Calculations on infinite-layer CaCuO2 (-0.75% [110] uniaxial strain) with PET-MAD-S 1.6 (machine-learned potential) yield an atomic volume of 11.6 Å3/atom.

Calculations on trigonal Sn3GeS2Se6 (space group P3m1) (-2.4% [1-100] uniaxial strain) with r2SCAN+D3(BJ) yield an atomic volume of 24.4 Å3/atom.

With r2SCAN meta-GGA, we obtain for TiNbSb (space group I4mm) an atomic volume of 18.6 Å3/atom.

With r2SCAN meta-GGA, we obtain for monoclinic Pb2CdS2Se (space group Cm) (ε_biax = +3% in the (001) plane) an atomic volume of 27.7 Å3/atom.

Calculations on Nb2MnRu (space group Fm-3m) with rMS-RPBEl yield an atomic volume of 15.0 Å3/atom.

Calculations on Ta2BeCo3 (space group R-3m) with GGA-PBEsol yield an atomic volume of 11.9 Å3/atom.

With r2SCAN meta-GGA, we obtain for tetragonal CaY3 (space group P4/mmm) an atomic volume of 35.4 Å3/atom.

Calculations on trigonal Sr2CN2F2 (space group P-3m1) with r2SCAN meta-GGA yield an atomic volume of 16.8 Å3/atom.

With HSEsol+SOC, we obtain for BaAuZnGe2 (space group I4mm) an atomic volume of 21.8 Å3/atom.

Calculations on rhombohedral NiCr2SnO6 (space group R3) with rigid-ion Morse (force field) yield an atomic volume of 10.5 Å3/atom.

In experiments on HgS (F-43m), the volume is 25.05 Å³/atom (diffraction). With r2SCAN meta-GGA, we obtain for HgS (space group P42/mnm) an atomic volume of 27.3 Å3/atom.

With r2SCAN meta-GGA, we obtain for Ti2MoZr6N3 (space group C2/m) (-1% uniaxial strain along [010]) an atomic volume of 16.8 Å3/atom.

With HSE12, we obtain for cubic WGe (space group P2_13) an atomic volume of 15.2 Å3/atom.

With rVV10, we obtain for trigonal HfZrTiSe6 (space group P312) an atomic volume of 24.8 Å3/atom.

With r2SCAN+D3(BJ), we obtain for rhombohedral Mg3Nb2O8 (space group R-3m) an atomic volume of 11.8 Å3/atom.

Calculations on tetragonal SrRhGa (space group P4/nmm) (ε_biax = +0.75% in the (001) plane) with DFT-LDA yield an atomic volume of 22.4 Å3/atom.

Calculations on Ga4AlAs5 (space group I-4m2) with GGA-PBEsol yield an atomic volume of 22.7 Å3/atom.

With r2SCAN+D3(BJ), we obtain for rhombohedral AlSiS (space group R-3m) an atomic volume of 21.2 Å3/atom.

With BEEF-vdW, we obtain for Heusler TiPd2In an atomic volume of 17.1 Å3/atom.

With PET-OMat-S (machine-learned potential), we obtain for rhombohedral MgZn4S3Se2 (space group R3m) (+3.6% [1-100] uniaxial strain) an atomic volume of 22.5 Å3/atom.

With GGA-PBEsol, we obtain for rhombohedral NaAgGa2O4 (space group R-3m) ((1,1) superlattice) an atomic volume of 12.1 Å3/atom.

Calculations on orthorhombic Pb4S3Te (space group Amm2) with SevenNet-0 (machine-learned potential) yield an atomic volume of 29.5 Å3/atom.

Calculations on Mg2Sc2Ni (space group I4/mmm) with DFT-LDA yield an atomic volume of 18.9 Å3/atom.

Calculations on orthorhombic Ba3CaTe4 (space group Cmmm) (ε_biax = +2% in the (001) plane) with DFT-LDA yield an atomic volume of 38.9 Å3/atom.

Calculations on rhombohedral La2GaCoO6 (space group R-3) with PET-OMat-S (machine-learned potential) yield an atomic volume of 11.7 Å3/atom.

Calculations on Hf6CNO (space group P312) with MACE-MPA-0 (machine-learned potential) yield an atomic volume of 15.6 Å3/atom.

With r2SCAN meta-GGA, we obtain for La6SbPSe4 (space group C2/m) an atomic volume of 29.5 Å3/atom.

With DFT-LDA, we obtain for monoclinic Cu2CdSnSe3Te (space group Cm) an atomic volume of 24.8 Å3/atom.

With HSE06 hybrid DFT, we obtain for trigonal CsNa2ScP2O8 (space group P-3m1) an atomic volume of 13.8 Å3/atom.

Calculations on Sb2S2Se (space group R-3m) with HSE06+D3 yield an atomic volume of 25.4 Å3/atom.

With GGA-PBEsol, we obtain for monoclinic V3GaO8 (space group Cm) (-2.4% [010] uniaxial strain) an atomic volume of 11.1 Å3/atom.

In the lab, LuCuS2 (Pnma) shows a volume of 20.06 Å³/atom (diffraction). Calculations on tetragonal LuCuS2 (space group P-42_1m) with MS1 yield an atomic volume of 19.4 Å3/atom.